RbO2Cl (space group Cmcm), +1% biaxial strain in the (001) plane / PBEsol / mean electronic dielectric constant ε∞ 2.565 / directionally averaged long-wavelength refractive index 1.601
monoclinic K₂ZnPbO₄ (space group #10), on the lattice of K2CdPbO4 / HSE06 (remark: without LO-TO splitting) / highest Γ-point phonon frequency 489 cm^-1
2H-WTe₂, +1% uniaxial strain along [0001] / LDA / computed minimum direct band gap 0.972 eV
tetragonal Mg₄Zn₃O₇ (space group #139) / OFR2 / hole effective mass (harmonic mean over directions) 0.847 m_e
half-Heusler TiCoSb (space group #216), +0.75% biaxial strain in the (001) plane / PBEsol / hole effective mass (harmonic mean over directions) 0.780 m_e / E(ε) − E(0) 1.638 meV atom⁻¹ / direction-averaged in-plane stress σip (positive for tension) 2.321 GPa [experiment: unstrained TiCoSb (half-Heusler C1b, F-43m): hole mass = 0.59 m_e (single crystal, light holes, ARPES)]
orthorhombic In (space group #63) / BEEF-vdW / average DOS within approximately ±0.2 eV of the Fermi level 0.464 states/eV per atom / Drude ħω_p (rms average over x, y and z) 10.06 eV / direction-averaged resistivity scaling figure of merit (ρ0λ) 7.381 10⁻¹⁶ Ω m² [experiment: In (I4/mmm): plasma energy = 10.9 eV (unrestricted Drude plus two-Lorentz fit)]
trigonal ordered Mg₀.₇₅Zn₀.₂₅O (space group #156), +1.5% biaxial strain in the (0001) plane, other dimensions held / HSE06+BSE / EB of the lowest-lying direct exciton 0.646 eV / first bright exciton energy EX 3.125 eV / BSE refractive index at 589 nm 1.886
tetragonal ordered Ti₀.₅Zr₀.₅Zn (space group #123) / optB86b-vdW / V/N 16.7 Å^3/atom
monoclinic CuGaS₂ (space group #9) / r2SCAN (remark: doubtful: two programs disagree under PBEsol) / computed minimum direct band gap 1.256 eV [experiment: CuGaS2 (I-42d): band gap = 2.33 eV]
monoclinic ordered Ta₀.₅Nb₀.₅W (space group #10) / SevenNet-0 (machine-learned potential) / lowest zone-centre optic mode frequency (negative when imaginary) 57.73 cm^-1
tetragonal TiW₂Ir (space group #131) / HSE06 / computed bandgap 0.00 eV
tetragonal CuO (space group #131) / HSE06 / V/N 10.9 Å^3/atom [experiment: CuO (C2/c): volume = 10.13 Å³/atom (diffraction)]
orthorhombic Zr₂NbIr₂ (space group #71) / PBEsol / crystallographic density Dx 11.69 g/cc / mean nearest-neighbor separation 2.665 Å / a-axis length 4.106 Å / unit-cell parameter b 5.574 Å / unit-cell parameter c 8.191 Å / ⟨d⟩ from the Ir site to its 3 NNs 2.556 Å
orthorhombic ordered Hf₀.₅Ti₀.₅Zn₂ (space group #47) / SevenNet-l3i5 (machine-learned potential) / Hill shear modulus 36.73 GPa / E_VRH 100.4 GPa / Voigt-Reuss-Hill Poisson ratio ν_VRH 0.367 / longitudinal sound velocity vl (polycrystalline) 4.576 km s⁻¹ / polycrystalline transverse sound velocity 2.100 km s⁻¹ / elastic Debye temperature θD 278.4 K
tetragonal ordered Zr₀.₂₅Ti₀.₇₅Au (space group #99) / PET-MAD-S 1.6 (machine-learned potential) / elastic constant C44 84.88 GPa / Voigt-Reuss-Hill Poisson ratio ν_VRH 0.311 / longitudinal sound velocity vl (polycrystalline) 4.111 km s⁻¹ / polycrystalline transverse sound velocity 2.155 km s⁻¹ / elastic Debye temperature θD 275.1 K
rhombohedral MgCdZn₅Se₇ (space group #160) / PBEsol / hole effective mass (harmonic mean over directions) 0.356 m_e